First-principles data

Calculations on MnFe$_{2}$Pt$_{4}$Ni$_{4}$ (space group Immm) with DFT (r2SCAN) yield a volume of 13 Å³ per atom. Calculations on YbPdPt$_{4}$ (space group Cmmm) with SevenNet-0 (machine-learned potential) yield a volume of 18 Å³ per atom. Calculations on CeRuAsO (space group P4/nmm) with MACE-MPA-0 (machine-learned potential) yield a volume of 17 Å³ per atom. With DFT (r2SCAN), we obtain for V$_{8}$N (space group P4$_{2}$/mnm) a volume of 12 Å³ per atom. Calculations on MgYPd$_{5}$AsP (space group P4mm) with LAK yield a volume of 17 Å³ per atom. Calculations on HfZr$_{2}$S$_{2}$Se$_{4}$ (space group Cm) with rVV10 yield a volume of 25 Å³ per atom. With DFT (r2SCAN), we obtain for Ru$_{2}$AgCu$_{3}$ (space group Amm2) a volume of 13 Å³ per atom. With PET-OMat-S (machine-learned potential), we obtain for Ca4MoW2SeO16 (space group P2) a volume of 13 Å³ per atom. With MEAM (force field), we obtain for Co3Al4 (space group R3m) (remark: doubtful: it relaxed to a cell whose proportions differ from the given one's by over 8%) a volume of 14 Å³ per atom. Calculations on Rb$_{2}$LiRhBr$_{6}$ (space group P$\bar{3}$m1) with DFT (r2SCAN) yield a volume of 30 Å³ per atom. With DFT-PBEsol, we obtain for Ti4InSiC2 (space group P-6m2) a volume of 14 Å³ per atom. Calculations on SnGe$_{4}$S$_{3}$Te$_{2}$ (space group R3m) with DFT-PBEsol yield a volume of 23 Å³ per atom. With DFT (r2SCAN), we obtain for ZrIn$_{2}$ (space group I4$_{1}$/amd) a volume of 22 Å³ per atom. Calculations on ScV3Ir12 (space group Im-3m) with DFT-PBEsol yield a volume of 14 Å³ per atom. With PET-MAD-S 1.6 (machine-learned potential), we obtain for Cd$_{3}$ZnS$_{3}$Te (space group R3m) a volume of 26 Å³ per atom. Calculations on ZnTiO$_{3}$ (space group P$\bar{1}$) with r²SCAN+D3(BJ) yield a volume of 14 Å³ per atom. With DFT (r2SCAN), we obtain for Ba$_{2}$Sr$_{3}$Pd (space group Immm) a volume of 51 Å³ per atom. With r²SCAN+SOC, we obtain for Ti$_{3}$V$_{2}$C$_{5}$ (space group C2/m) a volume of 10 Å³ per atom. Calculations on CuHfP$_{2}$ (space group P4/nmm) with SevenNet-l3i5 (machine-learned potential) yield a volume of 15 Å³ per atom. Calculations on Mn$_{3}$N$_{2}$ (space group R$\bar{3}$c) with PET-OMat-S (machine-learned potential) yield a volume of 9 Å³ per atom. With DFT (r2SCAN), we obtain for Ti$_{4}$CoAg$_{3}$ (space group P4/mmm) a volume of 16 Å³ per atom. Calculations on TiVPd4 (space group C2/m) with DFT-PBEsol (remark: doubtful: it relaxed to a cell whose proportions differ from the given one's by over 8%) yield a volume of 14 Å³ per atom. Calculations on CoRuCuAl$_{3}$ (space group I4/mmm) with DFT (r2SCAN) yield a volume of 13 Å³ per atom. Calculations on TiAu$_{3}$Zn$_{2}$ (space group P4/mmm) with DFT-PBEsol yield a volume of 16 Å³ per atom. With DFT (r2SCAN), we obtain for Zr$_{3}$C$_{2}$ (space group Immm) a volume of 16 Å³ per atom. Calculations on ScGaO$_{3}$ (space group P6$_{3}$cm) with hybrid DFT (HSE06) yield a volume of 11 Å³ per atom. Calculations on SrPd$_{2}$Al (space group Pmmn) with DFT-PBEsol yield a volume of 22 Å³ per atom. Calculations on Cu$_{2}$HgSiS$_{2}$Te$_{2}$ (space group Fmm2) with DFT-PBEsol yield a volume of 23 Å³ per atom. Calculations on scheelite-type KTcO4 (space group I41/a) with SevenNet-l3i5 (machine-learned potential) yield a volume of 18 Å³ per atom. As measured, it has a volume of 16.99 Å³/atom (diffraction). Calculations on La$_{4}$In$_{2}$O (space group I4/mmm) with DFT (r2SCAN) yield a volume of 30 Å³ per atom. Calculations on Y$_{4}$N$_{2}$STe$_{2}$ (space group C2/m) with DFT (r2SCAN) yield a volume of 24 Å³ per atom. With DFT (r2SCAN), we obtain for TbScGe (space group I4/mmm) a volume of 23 Å³ per atom.